Computed values

DFT (PBEsol) predicts that a Bi(Si) center in GeSiO4 (space group Cmmm) (substitution level 1/4) (remark: doubtful) has a substitution energy of 7.68 eV.

HSE06@PBE predicts that a (0 1 0)-oriented surface of m-lithium zirconium oxide (film 4.5 angstroms in thickness) has an electron affinity of 2.24 eV.

DFT (PBEsol) gives Co2Ni2Cu (space group R-3m) a density of states within about 0.2 eV of the Fermi level of 1.090 states/eV per atom, a spin polarisation near the Fermi level of -69.65 % and a largest spin moment on one atom of 1.621 μB.

DFT (r2SCAN) predicts that Sn substituting for Al in MgScAlO4 (space group R3m) (under +0.5% of biaxial strain in the (0001) plane (on the ordered crystal's own axes), 1 in 4) (remark: doubtful) has a net spin moment of the cell of 0.125 μB and a largest spin moment on one atom of 0.034 μB.

PBEsol+D3 gives Ga5P2As3 (space group Cm) (remark: doubtful: it includes the strain energy of another functional's geometry) an energy of formation of -0.34 eV per atom.

SevenNet-l3i5 (machine-learned potential) predicts that a (0 0 1)-oriented surface of diamond-cubic germanium (space group Fd-3m) (7.1 Å film with H-terminated surfaces) has a surface energy relative to the bulk and H2 molecules of 0.712 J/m².

r2SCANh predicts that a Se(Cl) center in CdCl2-type nickelous chloride (space group R-3m) (doped with 12.5% selenium and biaxially strained by -2% in the (0001) plane) (remark: doubtful) has a calculated widest gap near the Fermi level of 1.358 eV and a calculated gap between filled and empty levels of 0.000 eV. Measurements on undoped NiCl2 (R-3m) find a band gap of 4.7 eV (single crystal, 100 K, photoconductivity).

DFT (PBE) predicts that a two-dimensional (2D) nanosheet of niobium(IV) selenide has a work function of 5.49 eV.

MACE-MPA-0 (machine-learned potential) predicts that a P(Te) center in zinc blende cadmium(II) telluride (space group F-43m) (substitution level 1/16) has a substitution energy of 0.85 eV.

DFT (PBEsol) predicts that the (10-10) surface of TiMoN2 (space group P-3m1) (9.8 Å film) has a surface energy of 2.21 J/m².

PET-OMat-S (machine-learned potential) predicts that NaCuCl2 (space group P3m1) has a volume of 24.1 Å³ per atom.

DFT (PBEsol) gives a neutral Vac(Ge) center (site 2 of 5) in SiGe5N8 (space group Pm) (pure-element reservoirs, 28-atom supercell) (remark: doubtful: it includes the strain energy of another functional's geometry) a defect formation energy of 9.21 eV.

PBE+D3(BJ) gives a two-dimensional (2D) nanosheet of Ga4Te2SeS (space group Pm) (1 ML) a mean distance to the nearest neighbour of 2.475 Å, a height between the outermost atoms of 5.147 Å, a lattice constant a of 3.893 Å and a lattice constant b of 6.692 Å.

SevenNet-l3i5 (machine-learned potential) predicts that a Sn(Sb) center in AsSbSe3 (space group Pnma) (substitution level 1/8) (remark: doubtful: it includes the strain energy of another functional's geometry) has a substitution energy of -0.09 eV.

TPSS predicts that HfGeSi4N8 (space group Pm) (remark: doubtful: it includes the strain energy of another functional's geometry) has an energy of formation of -0.94 eV per atom.

DFT (LDA) predicts that TaNbW2O8 (space group Cmmm) has an energy of formation of -2.64 eV per atom.